First-principles data

Compound, Symmetry, System, experiment, Method, Remark, Result
orthorhombic B2Ru, -, "P(B) center, 1 in 16", -, PBEsol, -, electronic density of states near the Fermi level (within about 0.4 eV) 0.289 states/eV per atom
Cl4K3Tl, Pm-3m, -, -, PBEsol, -, directionally averaged hole effective mass (harmonic mean) 0.372 m0; Voigt–Reuss–Hill shear modulus 10.70 GPa; Hill Young's modulus E_H 27.84 GPa; maximum zone-centre vibrational frequency of the computational cell 149.2 1/cm; mixing energy relative to KCl and TlCl in the Fm-3m structure -5.675 meV per atom; ν_H 0.301
GeSe2Sn, Pmc2_1, "2D sheet, 1 layer", -, rev-vdW-DF2, -, energy of cleavage 0.51 J/m²
B4Mo, Immm, -, -, MACE-MPA-0 (machine-learned potential), without LO-TO splitting, top zone-centre optical mode 829 1/cm
CsCl-type CaHg, Pm-3m, "Al substituting for Hg, 1 in 16", -, r2SCAN, -, lattice constant a 3.758 Å; mean dopant–neighbour distance over the 8 closest atoms 3.265 Å; ΔV/V (per-atom volumes) -0.062 %
α-Al2O3 (0001) surface, -, 4.3 Å film, "bulk Al2O3 (α, R-3c): band gap = 8.7 eV (single crystal)", HSE06@PBE, -, calculated minimum vertical band gap 5.069 eV
Au3In, Pmmn, -, volume = 17.98 Å³/atom (diffraction), PBEsol, -, atomic volume 17.8 Å^3/atom
Al4AsP3, R3m, "C(As) center, 1 in 4", -, PBE, -, energy of substitution 2.02 eV